Calculated properties

Q: What does MACE-MPA-0 (machine-learned potential) give for ordered Ba<sub>0.5</sub>Sr<sub>0.5</sub>ZrO<sub>3</sub> [Fm-3m]?
A: The V/N is 15 A^3/atom.

Task: estimate the MACE-MPA-0 (machine-learned potential) result for ZrWO<sub>5</sub> [I4mm] (under 2.5 GPa).
Answer: V/N 20 A^3/atom

Task: estimate the PBE result for ordered Pt<sub>2</sub>Ge<sub>1.5</sub>Si<sub>1.5</sub> [P-6m2] (ε_[11-20] = +3%, uniaxial).
Answer: V/N 17 A^3/atom

Task: estimate the MACE-MPA-0 (machine-learned potential) result for Ga<sub>2</sub>BP<sub>3</sub> [P3m1].
Answer: V/N 18 A^3/atom

Task: estimate the PBEsol result for CsCl-type MgRh [Pm-3m].
Answer: V/N 15 A^3/atom
In experiments on it, the volume is 14.88 Å³/atom (diffraction).

Q: What does PBE give for PdAg<sub>4</sub>Cd<sub>2</sub>In [R-3m]?
A: The V/N is 19 A^3/atom.

Task: estimate the SevenNet-l3i5 (machine-learned potential) result for Ba<sub>2</sub>LaTaO<sub>6</sub> [R-3] (biaxially strained by +2% in the (0001) plane).
Answer: V/N 17 A^3/atom

Task: estimate the LDA result for Y<sub>3</sub>C<sub>2</sub>Br [P-3m1] (biaxially strained by +1.5% in the (0001) plane).
Answer: V/N 19 A^3/atom

Q: What does GFN1-xTB (tight binding) give for ordered Ga<sub>0.4</sub>Al<sub>0.6</sub>P [I-4m2] (under 1.5 GPa)?
A: The V/N is 21 A^3/atom.

Task: estimate the PBE result for hexagonal close-packed Ir.
Answer: V/N 15 A^3/atom
When Ir (Fm-3m) is measured, the volume is 14.15 Å³/atom (diffraction).

Task: estimate the rigid-ion Morse (force field) result for TiSiO<sub>4</sub> [I4<sub>1</sub>md] (under 1.5 GPa).
Answer: V/N 9 A^3/atom

Task: estimate the PBE result for RbScO2 [P63/mmc] (-1.5% biaxial strain in the (0001) plane).
Answer: V/N 15 A^3/atom
In the lab, unstrained RbScO2 (P63/mmc) shows a volume of 14.63 Å³/atom (diffraction).

Q: What does PBEsol give for ScInGa2O6 [P-3m1] (-2% biaxial strain in the (0001) plane)?
A: The V/N is 11 A^3/atom.

Q: What does PBE give for WMo<sub>2</sub> [P-3m1] (ε_[0001] = +1.5%, uniaxial)?
A: The V/N is 16 A^3/atom.

Q: What does rSCAN give for ScCuSTe [Pmm2] (ε_[001] = -1%, uniaxial)?
A: The V/N is 22 A^3/atom.

Q: What does PET-OMat-S (machine-learned potential) give for AuCu<sub>5</sub>Sn<sub>6</sub> [P-3m1] (ε_[0001] = +1.5%, uniaxial)?
A: The V/N is 20 A^3/atom.